DFT results

1. (10-10)-oriented Sc2CO surface in R-3m, No. 166, slab thickness = 4.6 Å: r2SCAN calculated electronic band gap 0.00 eV
2. β-quartz germanium dioxide: HSE06 calculated electronic band gap 5.15 eV [experiment: GeO2 (amorphous): optical gap 5.63 eV]
3. NaH in Fm-3m, (001) surface, 21.5 Å film: PBEsol calculated electronic band gap 3.25 eV
4. 2H-molybdenum ditelluride in P6_3/mmc, No. 194, two-dimensional crystal, 2-layer-thick film: rev-vdW-DF2 calculated electronic band gap 0.94 eV [experiment: MoTe2 (P63/mmc): optical gap 1.1 eV (monolayer, direct)]
5. MgCuClBr3 in Cm, No. 8, two-dimensional crystal, number of layers: 1: LDA calculated electronic band gap 0.00 eV
6. InP, (110) film, about 8 Å thick, with As for the outermost P: LDA calculated electronic band gap 0.96 eV
7. (010)-oriented FePdNi surface in Imm2, No. 44, slab thickness = 3.5 Å: LDA calculated electronic band gap 0.00 eV
8. HfO2 in P42/nmc, (100) surface, 3.5 Å film: HSE06@PBE calculated electronic band gap 5.71 eV [experiment: bulk HfO2 (amorphous): band gap 5.7 eV (electron energy loss spectroscopy)]
9. Na2TeO3 in P-3: PBE calculated electronic band gap 3.19 eV
10. MnP-type palladium monosilicide in Pnma, No. 62: PW91 calculated electronic band gap 0.00 eV [experiment: band gap 0 eV (B31, a metal, no gap)]
11. 4H-CdI2 in P63mc, sheet, 2 layers: LDA calculated electronic band gap 2.16 eV [experiment: bulk CdI2 (P63mc): band gap 3.47 eV (an indirect gap, at an unstated temperature, from the absorption edge)]
12. (100)-oriented K5Ba2Sb3 surface in I4/mmm, No. 139, slab thickness = 11.6 Å: PBEsol calculated electronic band gap 0.31 eV
13. orthorhombic tridymite (silica) in C222_1, No. 20: HSE06@PBE calculated electronic band gap 7.36 eV [experiment: SiO2 (phase not stated): band gap 9.0 eV (300 K)]
14. aluminum fluoride in Pm-3m, No. 221: PBEsol calculated electronic band gap 7.56 eV [experiment: AlF3 (R-3c): band gap 11.0 eV (approximate value)]
15. (11-20)-oriented MgBe3O4 surface in P3m1, No. 156, slab thickness = 7.2 Å: HSE06@PBE calculated electronic band gap 5.55 eV
16. chromium(II) fluoride in P2_1/c, No. 14: HSE06 calculated electronic band gap 3.72 eV
17. ordered Hf0.75Ti0.25Te2 in P2/m, No. 10: optB88-vdW calculated electronic band gap 0.00 eV
18. CuZnO2, (110) film, about 8 Å thick ({110} on the underlying tetragonal axes), with Ge for the outermost Cu: r2SCAN calculated electronic band gap 1.04 eV
19. InAl2P2As in P3m1, (11-20) surface, 8.0 Å film: PBEsol calculated electronic band gap 1.17 eV
20. MoIrO4 in P2_1/c, No. 14: TPSS calculated electronic band gap 0.00 eV
21. ordered Hf1.5Zr0.5CSi in Pm, No. 6: PBEsol calculated electronic band gap 0.00 eV
22. NaLi4ReO6 in C2: PBE0 calculated electronic band gap 4.20 eV
23. TiNbO4 in F222, No. 22: r2SCAN calculated electronic band gap 0.00 eV
24. ordered In0.5Ga0.5P0.5As0.5 in Cm, No. 8: r2SCAN calculated electronic band gap 0.94 eV
25. zinc-blende ZnSe in F-43m, (110) surface, 12.2 Å film: HSE06@PBE calculated electronic band gap 2.55 eV [experiment: bulk ZnSe (F-43m): band gap 2.6 eV (0 K)]
26. (11-20)-oriented rhombohedral antimony surface in R-3m, No. 166, slab thickness = 10.8 Å: PBE calculated electronic band gap 0.00 eV [experiment: bulk Sb (amorphous): band gap 0.1 eV]
27. NbWMoS6 in Cm, No. 8, two-dimensional crystal, 2-layer-thick film: rev-vdW-DF2 calculated electronic band gap 0.00 eV
28. ZrTi2N3 in Immm: LDA calculated electronic band gap 0.00 eV
29. (111)-oriented silicon surface, H-terminated 18.8 Å slab: HSE06@PBE calculated electronic band gap 1.44 eV [experiment: bulk Si (diamond structure, Fd-3m): band gap 1.12 eV]
30. (11-20)-oriented ordered AlAs0.5Sb0.5 surface in P3m1, No. 156, slab thickness = 6.3 Å: PBEsol calculated electronic band gap 0.53 eV
31. (100)-oriented In3As2Sb surface in I-4m2, No. 119, slab thickness = 4.4 Å: LDA calculated electronic band gap 1.02 eV
32. (110)-oriented W2Mo5 surface in C2/m, No. 12, slab thickness = 4.3 Å: PBE calculated electronic band gap 0.00 eV